Simulation summary

GeSiCSn (Cm, #8), biaxially strained by +0.75% in the (001) plane by DFT-r2SCAN -> largest C–ligand distance in the first coordination shell 1.867 Å, strain perpendicular to the (001) plane -0.464 %
ordered GeS₀.₅Se₀.₅, 2D form, under an in-plane biaxial strain of +2% by DFT-PBE (remark: doubtful: it relaxed to a cell whose proportions differ from the given one's by over 8%) -> electron affinity χ 3.64 eV
Fe₂CoNi (P6̄m2, #187), biaxially strained by -1% in the (112̄0) plane by DFT-PBEsol -> cell length a 2.440 Å, cell length c 8.033 Å, ρ 9.111 g/cc, ⟨dNN⟩ 2.440 Å, shortest Fe–neighbor distance in the first coordination shell 2.440 Å, largest Fe–ligand distance in the first coordination shell 2.474 Å
ordered SnS₁.₇₅Se₀.₂₅ (R3m, #160) by DFT-PBEsol -> E_form -0.42 eV per atom
Co (Fm-3m), no spin by DFT (LDA) -> atomic volume 9.6 A^3/atom; vs measured: Co (Fm-3m): volume = 11.13 Å³/atom (diffraction)
MgCdCo2O4 (R3m) by PET-OMat-S (machine-learned potential) -> lowest optical-branch frequency at the BZ center (negative for an imaginary mode) 52.52 cm^-1
GeSi₂O₆ (C2, #5), +2.4% biaxial (001) strain at constant perpendicular cell length by DFT-PBEsol -> elastic strain energy 3.527 meV/atom, average in-plane stress (σxx + σyy)/2 (tensile > 0) 1.756 GPa
Ga₃As₂Sb (C222₁, #20) by RPBE+D3 (remark: doubtful: it includes the strain energy of another functional's geometry) -> total energy with respect to the I4̄m2-ordered phase -6.234 meV/atom
ordered Cd₀.₅Hg₀.₅S₀.₅Te₀.₅ (P3m1, #156), biaxially strained by +0.8% in the (0001) plane by DFT-PBE -> elastic strain energy 0.849 meV/atom, average in-plane stress (σxx + σyy)/2 (tensile > 0) 0.531 GPa
HfSi₃O₈ (C2, #5) by MACE-MPA-0+D3(BJ) (machine-learned potential) -> E_form -3.07 eV per atom
AuBiS4 (P2/m) by DFT-PBEsol -> average first-shell bond length around the S site 2.798 Å
CaHfAsBr (Pmm2, #25) by DFT-r2SCAN (remark: doubtful: it includes the strain energy of another functional's geometry) -> E_form -0.86 eV per atom
MgSnSiO5 (Amm2), +2.4% uniaxial strain along [001] by DFT-PBE -> atomic volume 11.6 A^3/atom
hexagonal cobalt(II) sulfide by PET-OMat-S (machine-learned potential) -> E_form -0.30 eV per atom; vs measured: formation enthalpy = -82.8 kJ/mol, or -0.429 eV/atom
W₃SnS₇Se (P3m1, #156) by DFT-HSE06 -> computed Eg 0.64 eV
anatase-type ZrO2 (I41/amd) by MACE-MPA-0 (machine-learned potential) -> atomic volume 15.0 A^3/atom; vs measured: ZrO2 (P21/c): volume = 11.73 Å³/atom (298 K, diffraction)
ordered Hf₀.₅Zr₁.₅CrN₃ (P3̄m1, #164) by WC -> magnetic moment per atom 0.39 μB per atom
WNbAlC (P3̄m1, #164) by DFT-PBE -> average DOS within approximately ±0.2 eV of the Fermi level 0.415 states/eV per atom
PtS (P42/mmc), +1.5% biaxial strain in the (001) plane, other dimensions held by DFT-PBEsol -> elastic strain energy 6.882 meV/atom, average in-plane stress (σxx + σyy)/2 (tensile > 0) 3.886 GPa
LiAlSn₂O₆ (Pmm2, #25) by SevenNet-0 (machine-learned potential) -> E_form -1.79 eV per atom
Li₃Ag₃I₅Br (P3m1, #156) by DFT (LDA) -> hole effective mass (harmonic mean over directions) 0.677 m_e
GeSb₂SeTe₃, 2D form by PBE0@PBE (remark: doubtful) -> electron affinity χ 4.74 eV
LaScO3 (P-3m1), on the lattice of LaYO3 by DFT-PBE -> lowest optical-branch frequency at the BZ center (negative for an imaginary mode) -48.94 cm^-1, mean clamped-ion dielectric constant 4.966
RhCo₃ (Pmm2, #25) by DFT-PBE -> E_form 0.03 eV per atom